At the DFT (r2SCAN) level, ordered EuCd₀.₅Zn₀.₅ (space group P4/mmm) (remark: doubtful) shows a near-Fermi-level density of states (DOS, window half-width ≈ 0.2 eV) of 1.247 states/eV per atom, a mean magnitude of the group velocity on the Fermi surface of 2.438 10⁵ m/s and a spin polarisation near the Fermi level of 58.75 %.
According to PET-OMat-S (machine-learned potential), CdSb-type zinc monoarsenide has a V/N of 20.1 Å3/atom. Measurements on it find a volume of 19.49 Å³/atom (300 K, diffraction).
At the vdW-DF-C09 level, CsKCdSe2 (space group P-4m2) shows a frequency of the lowest Γ-point optical mode (negative values denote imaginary frequencies) of 53.36 cm-1.
According to PET-OMat-S+D3(BJ) (machine-learned potential), Li₇TaAs₄ (space group C2/c) has a V/N of 17.4 Å3/atom.
At the DFT (PBE) level, tantalum dioxybromide (space group P4/mmm) shows a V/N of 20.1 Å3/atom.
According to EAM (force field), TaW₂ (space group Fmmm) (uniaxial strain ε = +1.2% along [001]) has a V/N of 16.5 Å3/atom.
According to SevenNet-l3i5 (machine-learned potential), Sr₃ZnFe₂O₆ (space group P4/mmm) (remark: without LO-TO splitting) has an ω_max(Γ) of 467 cm-1.
At the LAK level, W₄Ag (space group Fmmm) shows a calculated electronic band gap of 0.00 eV.
At the DFT (r2SCAN) level, Nb3W2Mo2 (space group Fmm2) (+2.25% biaxial strain in the (001) plane, other dimensions held) shows a mean nearest-neighbor separation of 2.769 Å, a shortest Nb–neighbor distance in the first coordination shell of 2.800 Å and a longest Nb bond length in the first coordination shell of 3.378 Å.
According to GFN1-xTB (tight binding), gallium arsenide has a bulk modulus K of 56 GPa. Experimentally, it has a bulk modulus of 75.5 GPa.
At the DFT (PBE) level, PbSb2O6-type SrSb2O6 (space group P-31m) (-1.2% biaxial strain in the (0001) plane) shows an ε_zz (z normal to the (0001) plane) of 1.126 %.
According to LDA+SOC, aluminum has a near-Fermi-level density of states (DOS, window half-width ≈ 0.2 eV) of 0.395 states/eV per atom and a mean magnitude of the group velocity on the Fermi surface of 15.11 10⁵ m/s.
At the DFT-LDA level, wurtzite lithium fluoride (space group P6₃mc) shows a calculated E_g (direct) of 7.482 eV. In experiments on LiF (Fm-3m), the optical gap is 12.6 eV (lowest exciton).
At the r2SCAN+D4 level, lanthanum bismuthide (space group Fm-3m) shows a near-Fermi-level density of states (DOS, window half-width ≈ 0.2 eV) of 0.088 states/eV per atom, a polycrystalline shear modulus in the Voigt-Reuss-Hill approximation of 30.11 GPa, a VRH-averaged elastic modulus E of 75.64 GPa, a second-order elastic constant C11 of 126.2 GPa, a second-order elastic constant C12 of 14.40 GPa and a second-order elastic constant C44 of 19.37 GPa.
At the DFT (r2SCAN) level, Sr₃HfTiO₇ (space group I4mm) shows a formation energy per atom of -3.51 eV per atom.
At the DFT (PBEsol) level, GaB₅P₃As₃ (space group P3m1) (uniaxial strain ε = +1% along [0001]) shows a near-Fermi-level density of states (DOS, window half-width ≈ 0.4 eV) of 0.180 states/eV per atom.
At the rVV10 level, Bi₂InSbTe₆ (space group R3m) shows a formation energy per atom of -0.20 eV per atom.
At the PET-OMat-S+D3(BJ) (machine-learned potential) level, Ba₂ZrPbO₆ (space group P4/mmm) (uniaxial strain ε = +2% along [110]) shows a V/N of 15.6 Å3/atom.
At the DFT (PBEsol) level, cubic boron arsenide shows a calculated E_g (direct) of 3.239 eV. As measured, BAs (F-43m) has a smallest direct gap of 4.12 eV (zinc blende, 300 K, spectroscopic ellipsometry).
At the MACE-MPA-0+D3(BJ) (machine-learned potential) level, SrPbZr2O6 (space group Pmm2) shows a bulk modulus K of 138 GPa.
At the PBE+U level, Li₂V₃O₇ (space group Fmmm) shows a maximum spin magnetic moment on a single atom of 1.070 Bohr magnetons.
At the PW91 level, tungsten (-0.75% isotropic strain within the (110) plane) shows a V/N of 16.1 Å3/atom. In the lab, unstrained W (Im-3m) shows a volume of 15.85 Å³/atom (298 K, diffraction).
At the PET-MAD-S 1.6 (machine-learned potential) level, CdZnSeTe (space group P3m1) shows a frequency of the lowest Γ-point optical mode (negative values denote imaginary frequencies) of 38.07 cm-1.
According to DFT (PBE), Cu₂ZnZrSe₄ (space group I-42m) has a V/N of 24.0 Å3/atom.